Computed values

* Sr4Sn2SbP3 (Cm): r²SCAN ΔH_f -0.93 eV atom⁻¹
* CaYS2 (P4/mmm): PET-OMat-S (machine-learned potential) ΔH_f -2.07 eV atom⁻¹
* ordered MoSe1.25Te0.75 (Cm): rVV10 ΔH_f -0.42 eV atom⁻¹
* MnFeAl2 (Fm-3m): optPBE-vdW ΔH_f -0.28 eV atom⁻¹
* HfCl4 (P2/c): PET-OMat-S+D3(BJ) (machine-learned potential) ΔH_f -2.14 eV atom⁻¹; vs experiment: formation enthalpy -237 kcal/mol (298 K)
* Ba4Ga6Al8SiGe (I-42m): r2SCAN+D3(BJ) ΔH_f -0.41 eV atom⁻¹
* Cu2VS4 (P-42m): DFT-LDA (remark: doubtful: it includes the strain energy of another functional's geometry) ΔH_f -0.58 eV atom⁻¹
* Ta3Mn3Co3AlGa2 (Imm2): r2SCAN+rVV10 ΔH_f -0.26 eV atom⁻¹
* Ta12OsRu3 (I4/mmm): optB86b-vdW ΔH_f -0.27 eV atom⁻¹
* Mg2Cu2HfSiO8 (C2/m): MACE-MPA-0 (machine-learned potential) ΔH_f -2.26 eV atom⁻¹
* Sc5Ag4Zn (P4/mmm): r2SCAN+D3(BJ)-ATM ΔH_f -0.31 eV atom⁻¹
* Rh2InP (Pmmn): r²SCAN ΔH_f -0.73 eV atom⁻¹
* Mo5Ag2 (I4/mmm): PET-OMat-S (machine-learned potential) ΔH_f 0.27 eV atom⁻¹
* CdTa2O6 (C2/m): MACE-MPA-0 (machine-learned potential) ΔH_f -2.65 eV atom⁻¹
* ordered Mg0.5Hg0.5Te (Pmn2_1): PET-OMAD-S (machine-learned potential) ΔH_f -0.47 eV atom⁻¹
* FeCo5Al4 (P4/mmm): PET-OMat-S (machine-learned potential) ΔH_f -0.49 eV atom⁻¹
* BaIrGa2 (R-3m): r²SCAN ΔH_f -0.58 eV atom⁻¹
* Ga5AlP4As2 (Cm): SCAN+rVV10 (remark: doubtful: it includes the strain energy of another functional's geometry) ΔH_f -0.45 eV atom⁻¹
* La2AgAuGa4 (Amm2): rev-vdW-DF2 (remark: doubtful: it includes the strain energy of another functional's geometry) ΔH_f -0.62 eV atom⁻¹
* Fe3Co3NiPt (C2/m): GGA-PBEsol ΔH_f -0.03 eV atom⁻¹
* YAu5 (F-43m): SevenNet-l3i5 (machine-learned potential) ΔH_f -0.46 eV atom⁻¹
* ordered PbS0.25Se0.75 (C2/m): r²SCAN ΔH_f -0.68 eV atom⁻¹
* Ba2Rh (P-3m1): DFT-LDA ΔH_f -0.11 eV atom⁻¹
* BaCuAuP4 (Fdd2): r²SCAN ΔH_f -0.48 eV atom⁻¹
* Ag4CuIn (P4/mmm): MACE-MPA-0 (machine-learned potential) ΔH_f 0.04 eV atom⁻¹
* In2Al3O8 (C2/m): rMS-RPBEl (remark: doubtful: it includes the strain energy of another functional's geometry) ΔH_f -2.10 eV atom⁻¹
* Ge2Sn2Se3Te (Amm2): r²SCAN (remark: doubtful: it includes the strain energy of another functional's geometry) ΔH_f -0.18 eV atom⁻¹
* CaNi2SiAs (I4mm): r²SCAN ΔH_f -0.72 eV atom⁻¹
* TaV3O10 (P-4m2): r2SCAN+rVV10 ΔH_f -2.56 eV atom⁻¹
* TaPd3 (P6_3/mmc): r2SCAN+SOC ΔH_f -0.45 eV atom⁻¹; vs experiment: TaPd3 (I4/mmm): formation enthalpy -144.4 kJ/mol (direct synthesis calorimetry at 1473 K)
* Zn2Al2InMnS8 (C2/m): r²SCAN ΔH_f -1.02 eV atom⁻¹
* Ba6ZnIn3Ge4 (C2): r²SCAN ΔH_f -0.63 eV atom⁻¹